First-principles data

| compound | symmetry | theory | bulk modulus K [GPa] | expt. |
|---|---|---|---|---|
| Cd4Mg4S5Se3 | R3m | PET-OMat-S (machine-learned potential) | 50 | - |
| ZrAl5C6 | C2/m | MACE-MPA-0 (machine-learned potential) | 163 | - |
| ZrTiN2 | P4/mmm | PBEsol | 276 | - |
| F6LaLu | P2/m | PET-MAD-S 1.6 (machine-learned potential) | 74 | - |
| wurtzite InN | P63mc | LDA | 146 | bulk modulus 126 GPa (wurtzite) |
| Al2NiRu | Fm-3m | PET-MAD-S 1.6 (machine-learned potential) | 185 | - |
| MgNiO8Sc4 | F-43m | PET-OMat-S (machine-learned potential) | 143 | - |
| Cd3HgS2Se2 | P3m1 | PBEsol | 56 | - |
| HgSe2Zn | P3m1 | Stillinger-Weber (force field) | 59 | - |
| HfSeTe | P3m1 | rev-vdW-DF2 | 33 | - |
| gamma-TiAl | P4/mmm | PBEsol | 117 | TiAl (γ, P4/mmm): bulk modulus 110 GPa (298 K) |
| YSc3P4 | R-3m | PET-OMAD-S (machine-learned potential) | 91 | - |
| Cs | Fm-3m | PBEsol | 2 | Cs (Im-3m): bulk modulus 2 GPa (measurement temperature between 1 and 300 K) |
| CO8Si3 | C2 | MACE-MPA-0+D3(BJ) (machine-learned potential) | 37 | - |
| Ti4Mo2AlSn | R-3m | SevenNet-l3i5 (machine-learned potential) | 147 | - |
| GeSi3TiZr | C2 | PET-MAD-S 1.6 (machine-learned potential) | 114 | - |
| lonsdaleite (C) | - | PBEsol | 452 | C (diamond, Fd-3m): bulk modulus 460 GPa |
| Fe2Pt3CoNi2 | Pmm2 | SevenNet-0 (machine-learned potential) | 157 | - |
| rock-salt PbTe | Fm-3m | PBEsol | 45 | bulk modulus 42.6 GPa (single crystal, 200 K, from single-crystal elastic constants) |
| N3Sc2Y | C2/c | PET-OMat-S (machine-learned potential) | 173 | - |
| Li2NbO6Ta | Pmm2 | PBE | 119 | - |
| VNbC2 | P4/mmm | PET-OMAD-S (machine-learned potential) | 278 | - |
| ZrHfN2 | P4/mmm | PET-OMat-S (machine-learned potential) | 247 | - |
| ScInN2 | P4/mmm | LDA | 210 | - |
| CdCl6Pt | R-3 | SevenNet-l3i5 (machine-learned potential) | 29 | - |
| ZrN | P-6m2 | WC | 242 | ZrN (Fm-3m): bulk modulus 216 GPa (single crystal, from measured single-crystal elastic constants) |
| nickelskutterudite (As3Ni) | Im-3 | SevenNet-l3i5 (machine-learned potential) | 97 | - |
| ZrCd2 | P63/mmc | SevenNet-l3i5 (machine-learned potential) | 93 | - |
| C8CoMnTa6 | C2/m | MACE-MPA-0 (machine-learned potential) | 344 | - |
| S2Ti | P-3m1 | LDA | 52 | bulk modulus 45.9 GPa |
| Al3O6Sc | R3 | PBEsol | 219 | - |
| Ru | Fm-3m | PET-MAD-S 1.6 (machine-learned potential) | 255 | Ru (P63/mmc): bulk modulus 320.8 GPa (298 K, isothermal) |